| Crystal | Space group | System | Theory | Remark | Average volume per atom [Å3/atom] | measured |
|---|---|---|---|---|---|---|
| Al2LaB2 | P-3m1, #164 | - | HSE06 | - | 16.4 | - |
| Zn5MgTe6 | P3m1, #156 | - | r²SCAN | - | 29.4 | - |
| NbSrNO2 | I4cm, #108 | +0.5% uniaxial strain along [110] | r2SCAN+rVV10 | - | 13.3 | - |
| NiYB2 | Amm2, #38 | - | PET-OMat-S (machine-learned potential) | - | 13.6 | - |
| CaY2InS | P4/mmm | - | SevenNet-0 (machine-learned potential) | - | 28.6 | - |
| MgNaBN2 | I-4m2, #119 | - | PBEsol | - | 14.8 | - |
| hexagonal SnFe3 | - | - | HSE06 | - | 14.8 | volume = 13.98 Å³/atom (diffraction) |
| Al2CuNi3 | P3m1, #156 | - | EAM (force field) | doubtful: it relaxed to a cell whose proportions differ from the given one's by over 8% | 12.8 | - |
| RbLi2SbBr6 | R-3 | +0.8% biaxial strain in the (0001) plane | r²SCAN | - | 35.0 | - |
| GaAuTe2 | I-42d, #122 | +1.2% uniaxial strain along [110] | r²SCAN | - | 30.2 | - |
| Sr2MnSnO6 | I4/m | +2.4% biaxial strain in the (001) plane | r2SCAN+rVV10 | - | 12.4 | - |
| pseudocubic Si3P4 | P-43m, #215 | - | MACE-MPA-0+D3(BJ) (machine-learned potential) | - | 18.2 | - |
| GaHg2AuTe4 | I-42m, #121 | - | r²SCAN | - | 32.7 | - |
| ScInAl2N4 | P2/m | - | LDA | - | 9.8 | - |
| Ti3InN | Pm-3m | - | LAK | - | 15.2 | - |
| PtNi | Pm-3m, #221 | - | LAK | - | 13.6 | - |
| CaSbN | P21/m, #11 | - | HSE06 | - | 20.7 | - |
| GaBAs2 | P-4m2, #115 | at 3 GPa | AM05 | - | 17.3 | - |
| SnIn2Te | I-42d, #122 | - | GAM | - | 41.2 | - |
| BiCdS2Br | C2/m, #12 | - | r2SCAN+D4 | - | 24.9 | volume = 24.94 Å³/atom (293 K, diffraction) |
| RuAsO4 | I41md, #109 | - | HISS | - | 9.7 | - |
| BaOsO3 | Pm-3m | - | LDA | - | 12.5 | - |
| In4CdP4Se | R3m, #160 | - | r2SCAN+D3(BJ) | - | 26.0 | - |
| SnSi5C4Ge2 | P3m1 | - | SevenNet-0 (machine-learned potential) | - | 14.4 | - |
| dimolybdenum carbide | P-3m1, #164 | - | BEEF-vdW | - | 12.6 | - |
| ordered Cd0.5Hg0.5Se | Cm, #8 | - | PBEsol+D3 | - | 27.2 | - |
| Hg2Br3I | Cm | at 0.5 GPa | BEEF-vdW | - | 38.6 | - |
| ordered CuHgInTe0.5S2.5 | P1, #1 | - | HISS+SOC | - | 23.8 | - |
| Cd2ZnNi2Pd | I4mm, #107 | - | HSE06 | - | 14.6 | - |
| Ca3N2 | P-3m1 | -1.2% biaxial strain in the (10-10) plane | r2SCAN+D3(BJ)-ATM | - | 16.7 | - |
| CdLi2I4 | P-42m, #111 | - | HSE06 | - | 37.7 | - |
| ordered Sr0.75Ca0.25Se2 | P2, #3 | +1.6% uniaxial strain along [001] | HSE06 | - | 28.7 | - |